DFT results

We ran r²SCAN, from the optical spectrum on telluropalladinite (Pd9Te4) and found that its plasma energy of the free electrons is 1.57 eV.
When Y2MnO8As in I-4m2, No. 119 is calculated with hybrid DFT (HSE06), the theoretical band gap is 3.3 eV.
When the (01-12) surface plane of Zr5In2C3 (zirconium indium carbide) in R-3m, No. 166 is calculated with DFT (r2SCAN), the work function is 3.6 eV.
We ran r²SCAN+rVV10 on Hg2Sn2Sb3P in C2 and found that its bulk modulus is 48 GPa.
When HfMoMn in Imma is calculated with DFT (r2SCAN), the density is 11.06 g/cm³, the energy above competing phases is 44 meV/atom, the cohesive energy is 5.21 eV/atom and the states at Fermi level is 0.61 per eV per atom.
We ran Boltzmann equation in r²SCAN+U on V3Si2O8 in Pc and found that its share of the lattice thermal conductivity that is tunnelling between modes in r2SCAN+U at 300 K is 3.23 % and its mean width of the phonons, as a share of their frequency, in r2SCAN+U at 300 K is 1.0 %.
We ran r²SCAN0 on rock-salt rubidium fluoride and found that its theoretical least direct gap is 8.99 eV, its density is 3.93 g/cm³ and its energy above competing phases is -613 meV/atom. In the lab, it shows a band gap of 10.3 eV (rock salt, mostly low-temperature values) and a density of 3.843 g/cm³ (rock salt, 300 K, X-ray density).
We ran Meep, on r²SCAN on the Na-Ga compound NaGa4 in I4/mmm, No. 139 and found that its wire-grid extinction ratio at 193 nm is 5.0 dB and its wire-grid transmittance at 193 nm is 27 %.
We ran Boltzmann equation in r²SCAN on Mg7SiN6 in Ibam and found that its share of the lattice thermal conductivity that is tunnelling between modes at 300 K by the Boltzmann equation in r2SCAN is 10.53 %, its ratio of the best direction's lattice thermal conductivity to the worst's at 300 K by the Boltzmann equation in r2SCAN is 1.24, its lattice thermal conductivity in its worst direction at 300 K by the Boltzmann equation in r2SCAN is 7.31 W/(m K), its mean width of the phonons, as a share of their frequency, at 300 K by the Boltzmann equation in r2SCAN is 1.90 %, its mean lattice thermal conductivity at 300 K by the Boltzmann equation in r2SCAN is 8.45 W/(m K) and its mean lattice thermal conductivity in r2SCAN at 300 K in grains of 20 nm is 3.58 W/(m K).
When Co4Be3B in P4/mmm is calculated with DFT (r2SCAN), the volume is 8 Å³/atom.
When NiAsO3 in P-31m, No. 162 (temperature: 300, grain: 50) is calculated with Boltzmann equation in r²SCAN+U (remark: without scattering by spins), the mean lattice thermal conductivity at 300 K by the Boltzmann equation in r2SCAN+U is 19.05 W/(m K), the lattice thermal conductivity in its worst direction at 300 K by the Boltzmann equation in r2SCAN+U is 14.74 W/(m K), the ratio of the best direction's lattice thermal conductivity to the worst's at 300 K by the Boltzmann equation in r2SCAN+U is 1.44 and the mean lattice thermal conductivity in r2SCAN+U at 300 K in grains of 50 nm is 7.6 W/(m K).
We ran HSE06, on the structure from r²SCAN on LiBeSb in P63mc and found that its electronic permittivity in HSE06 is 11.51.
We ran r²SCAN+rVV10 on CdBeS2 in I-42d and found that its energy of formation is -1.0 eV/atom.
When the (101) surface plane of Hf2CuGe4 (hafnium copper germanide) in Cmcm, No. 63 is calculated with DFT (LDA), the work function is 4.5 eV.
When SrAs2O6 in P63/mcm is calculated with r²SCAN+rVV10, the volume is 12 Å³/atom.
When Cs2N2Cl(111) in C2/m, No. 12 is calculated with r²SCAN+rVV10, the work function is 1.4 eV.
We ran r²SCAN with independent particles and HSE06's gap, where absorption reaches 1 per μm on trirutile magnesium antimonate (remark: 0.77 eV above the gap) and found that its photon energy at which absorption reaches 1 per μm is 3.97 eV.
We ran hybrid DFT (HSE06) on Sb4Te3Se3 in R3m and found that its theoretical band gap is 0.4 eV. Experiment gives Sb2Se1.5Te1.5 (alloy) an optical gap of 0.09 eV (optical properties).
When ordered Mg0.5Zn0.5S in Pna2_1, No. 33 (temperature: 300, grain: 20) is calculated with hybrid DFT (HSE06), the lattice thermal conductivity in its best direction at 300 K by the Boltzmann equation in HSE06 is 13.25 W/(m K), the mean lattice thermal conductivity with one isotope of each element at 300 K by the Boltzmann equation in HSE06 is 13.12 W/(m K), the share of the heat-carrying phonons' scattering that is by four-phonon collisions at 300 K by the Boltzmann equation in HSE06 is 8.2 %, the free path beyond which half of the heat is carried at 300 K by the Boltzmann equation in HSE06 is 171.5 nm, the lattice thermal conductivity along a at 300 K by the Boltzmann equation in HSE06 is 12.10 W/(m K) and the lattice thermal conductivity along b at 300 K by the Boltzmann equation in HSE06 is 12.70 W/(m K).
We ran DFT (r2SCAN) on ZnBe2Te3 (zinc beryllium telluride) in Imm2, No. 44 and found that its bulk modulus is 56 GPa.
When ZrSnSe4 in Imm2 is calculated with DFT (r2SCAN), the net moment is 0.0 μB/atom.
We ran DFT (r2SCAN) on the Pt-Cd compound Pt3Cd2 in P4/m, No. 83 and found that its volume is 17 Å³/atom.
When Sc2Zr2O7 (scandium zirconium oxide) in C2/m, No. 12 is calculated with DFT (r2SCAN), the volume is 15 Å³/atom.
When Zr2PS(01-15) in R3m, No. 160 is calculated with DFT (r2SCAN), the surface energy is 0.9 J/m2.
We ran r²SCAN+rVV10 on ScSbS3 in P21/m (remark: without LO-TO splitting) and found that its top optical phonon is 330 cm-1.
We ran r²SCAN+rVV10 on ZnCu2SiTeS3 in P1, No. 1 and found that its net moment is 0.0 μB/atom.
We ran DFT (r2SCAN) on β-trimagnesium diarsenide in P-3m1, No. 164 and found that its Debye mean of the sound speeds is 2.98 km/s, its highest sound speed in any direction is 5.85 km/s, its lowest sound speed in any direction is 1.88 km/s, its acoustic impedance of a polycrystal is 18.1 MRayl and its least lattice thermal conductivity at 300 K by Cahill's model is 0.71 W/(m K).
When KAs (potassium arsenide) in P2_12_12_1, No. 19 is calculated with hybrid DFT (HSE06), the volume is 32 Å³/atom. Experimentally, it has a volume of 31.13 Å³/atom (293 K, diffraction).
We ran DFT (r2SCAN) on the (010) surface plane of CuMnHfS4 (copper manganese hafnium sulfide) in Imma, No. 74 and found that its surface energy is 0.6 J/m2.
When orthorhombic GeS in Pnma is calculated with r²SCAN+rVV10, the lattice thermal conductivity along a at 300 K by the Boltzmann equation in r2SCAN is 1.90 W/(m K), the lattice thermal conductivity along b at 300 K by the Boltzmann equation in r2SCAN is 11.04 W/(m K), the lattice thermal conductivity along c at 300 K by the Boltzmann equation in r2SCAN is 4.25 W/(m K), the free path beyond which half of the heat is carried at 300 K by the Boltzmann equation in r2SCAN is 24.4 nm, the mean lattice thermal conductivity with one isotope of each element at 300 K by the Boltzmann equation in r2SCAN is 6.04 W/(m K) and the share of the heat-carrying phonons' scattering that is by four-phonon collisions at 300 K by the Boltzmann equation in r2SCAN is 8.4 %. In the lab, it shows a thermal conductivity of 2 W/(m K) (single crystal, 298 K, approximate).
When Hf4CO in P2_1/c, No. 14 is calculated with r²SCAN+rVV10, the energy of formation is -1.3 eV/atom.
When TiNiSi-type CoMnSi is calculated with DFT (r2SCAN), the volume is 12 Å³/atom. Measurements on it find a volume of 12.27 Å³/atom (diffraction).